formula & space group & experimental value & theory & result \\
\hline
NaLiNi2O4 & C2/m & - & r2SCAN+U & energy of formation -1.43 eV per atom \\
Sr$_{2}$PtH$_{6}$ (strontium platinum hydride) & I4/mmm & - & r2SCAN meta-GGA & energy of formation -0.58 eV per atom \\
delafossite AgInO2 & R-3m & band gap = 2.05 eV (3-layer polytype, powder, diffuse reflectance) & r2SCAN+rVV10 & computed band gap 0.72 eV \\
MnBr$_{2}$ (manganese bromide) & P$\bar{3}$m1 & - & r2SCAN+rVV10 & volume 25.6 Å³ per atom \\
DyRh4Pb & F-43m & - & r2SCAN meta-GGA & volume 17.3 Å³ per atom \\
ZrTaNi$_{2}$Si$_{2}$ (zirconium tantalum nickel silicide) & P$\bar{6}$2m & - & r2SCAN meta-GGA & density 8.77 g/cm³; energy above competing phases 91 meV/atom; cohesive energy 6.12 eV/atom; states at Fermi level 0.55 per eV per atom \\
CsNO3 & Pmmn & CsNO3 (P31): volume = 18.00 Å³/atom (diffraction) & r2SCAN meta-GGA & volume 17.6 Å³ per atom \\
Cd$_{3}$(AsO$_{4}$)$_{2}$ & P$\bar{1}$ & - & r2SCAN meta-GGA & density 5.52 g/cm³; energy above competing phases 10 meV/atom; cohesive energy 3.86 eV/atom \\